Simulation summary

crystal & space group & system & experiment & theory & result \\
\hline
Mn2Hg2SeTe3 & P3m1 & - & - & r2SCAN & net magnetic moment 1.25 μB/atom \\
CCoLa$_{2}$Mg & P4/mmm & - & - & MACE-MPA-0 (machine-learned potential) & lowest optical phonon at the zone centre (negative if imaginary) -55.57 cm⁻¹ \\
M'-lutetium orthotantalate & - & -1.5% biaxial strain in the (010) plane & LuTaO4 (M'-type fergusonite, P2/a, P2/c): a = 5.237, b = 5.424, c = 5.058 Å (ceramic, P2/a setting, powder XRD, on the paper's own axes); unstrained LuTaO4 (phase not stated): density = 9.75 g/cm³ & r2SCAN & lattice constant a 4.992 Å; lattice constant b 5.516 Å; lattice constant c 5.172 Å; density 9.849 g/cm³; mean distance to the nearest neighbour 1.961 Å; shortest distance from O to its first shell of neighbours 1.870 Å \\
Hf2FeCo & P4/mmm & - & - & LDA & net magnetic moment 0.09 μB/atom \\